{"formula": "SrAu5Zn", "case": "(100) film, about 11 Å thick, with Pt for the outermost Au", "xc": "DFT-HSE06", "computed band gap [eV]": 0.00}
{"formula": "LaFeCN", "sg": "P4/nmm, tetragonal", "case": "(100) face, d_slab = 9.0 Å", "xc": "DFT-HSE06", "computed band gap [eV]": 0.00}
{"formula": "InAlCl6", "sg": "C2", "case": "sheet, 4 layers", "xc": "HSE06+D3", "computed band gap [eV]": 5.35}
{"formula": "SbTeCl", "sg": "P3m1, trigonal", "case": "2D sheet, 3-layer-thick film", "xc": "r²SCAN+D3(BJ)", "computed band gap [eV]": 0.00}
{"formula": "intermetallic IrCo", "sg": "Pnma, orthorhombic", "case": "(001) face, d_slab = 10.3 Å", "xc": "DFT-HSE06", "computed band gap [eV]": 0.00}
{"formula": "GaAl4As4Sb", "sg": "C2, monoclinic", "xc": "B1WC", "computed band gap [eV]": 1.65}
{"formula": "silver aluminum fluoride Ag2AlF5", "sg": "Immm, orthorhombic", "case": "(010) face, d_slab = 14.0 Å", "xc": "DFT-HSE06", "computed band gap [eV]": 3.25}
{"formula": "intermetallic MgPtIn", "sg": "I4mm, tetragonal", "case": "(100) face, d_slab = 12.1 Å", "xc": "DFT (LDA)", "computed band gap [eV]": 0.00}
{"formula": "Ir4CuAuZn6", "sg": "C2/m", "xc": "HISS", "computed band gap [eV]": 0.00}
{"formula": "titanium nickel germanide TiNiGe2", "sg": "P4/nmm, tetragonal", "case": "(101) face, d_slab = 10.1 Å", "xc": "HISS", "computed band gap [eV]": 0.00}
{"formula": "intermetallic AgInBi", "sg": "F-43m, cubic", "case": "(110) face, d_slab = 4.8 Å", "xc": "DFT-HSE06", "computed band gap [eV]": 0.00}
{"formula": "V6Ga2C", "sg": "I4/mmm", "case": "(101) surface, 13.2 Å film", "xc": "DFT-HSE06", "computed band gap [eV]": 0.00}
{"formula": "intermetallic MgAg3", "case": "(0001)-cut slab, approx. thickness 7 Å, Cd instead of the outermost Ag", "xc": "WC", "computed band gap [eV]": 0.00}
{"formula": "zirconium niobium aluminum carbide ZrNbAlC", "sg": "P-3m1, trigonal", "case": "(11-20) face, d_slab = 8.0 Å", "xc": "DFT-r2SCAN", "computed band gap [eV]": 0.00}
{"formula": "TbAl2Ge2", "sg": "P-3m1", "xc": "DFT-HSE06", "computed band gap [eV]": 0.00}
{"formula": "Pb5S2Se3", "sg": "Immm", "case": "(100) surface, 8.5 Å film", "xc": "HSEsol", "computed band gap [eV]": 1.67}
{"formula": "ilmenite-type MgGeO3", "sg": "R-3, rhombohedral", "case": "(10-11) face, d_slab = 16.4 Å", "xc": "vdW-DF-cx", "computed band gap [eV]": 2.65, "measured": "bulk MgGeO3 (Pbca): optical gap 5.68 eV (polycrystal, 295 K, diffuse reflectance)"}
{"formula": "Hg2NCl", "sg": "P63/mmc, hexagonal", "xc": "DFT-r2SCAN", "computed band gap [eV]": 1.63}
{"formula": "La4AsPSe2", "sg": "C2", "xc": "optPBE-vdW", "computed band gap [eV]": 0.00}
{"formula": "HfCoSi", "sg": "Pnma", "xc": "TASK", "computed band gap [eV]": 0.00}
{"formula": "Ba2TiSe4", "sg": "I4/mmm", "case": "(100) surface, 4.9 Å film", "xc": "optB88-vdW", "computed band gap [eV]": 0.97}
{"formula": "intermetallic MgIr4", "case": "(110)-cut slab, slab thickness ca. 13 Å, Miller indices {210} in the underlying cubic lattice, Pt substitution at the outermost Ir positions", "xc": "DFT-r2SCAN", "computed band gap [eV]": 0.00}
{"formula": "BiSbTe3", "sg": "R3m, rhombohedral", "case": "2D sheet, 3-layer-thick film", "xc": "rev-vdW-DF2", "computed band gap [eV]": 0.34}
{"formula": "niobium molybdenum silicide Nb3Mo3Si2", "sg": "R32, rhombohedral", "xc": "DFT-PBEsol", "computed band gap [eV]": 0.00}